## Ba2VWO6 in Fm-3m
HSE06, on the structure from r2SCAN+U, of the electrons alone, at long wavelengths results
refractive index anisotropy (Δn): 0.000
index of refraction (n): 2.552

## cubic Ca3CdO4 in Pm-3m, cubic
r2SCAN, of the electrons alone, at long wavelengths results
refractive index anisotropy (Δn): 0.000
index of refraction (n): 2.015

## NaAu in Fm-3m
r2SCANh, of the electrons alone, at long wavelengths results
refractive index anisotropy (Δn): 0.000
index of refraction (n): 2.752

## rhombohedral BiFeO3
HSE06, on the structure from r2SCAN+U, of the electrons alone, at long wavelengths results
refractive index anisotropy (Δn): 0.123
index of refraction (n): 2.513
measured: size of the birefringence = 0.34 (at 550 nm, optically negative, 297 K, retardation measured on an oblique cut); BiFeO3 (rhombohedral perovskite, R3c): refractive index = 2.6 (at 445 nm, 298 K, approximate peak value, sol-gel film on Si, trace Bi2Fe4O9, spectroscopic ellipsometry)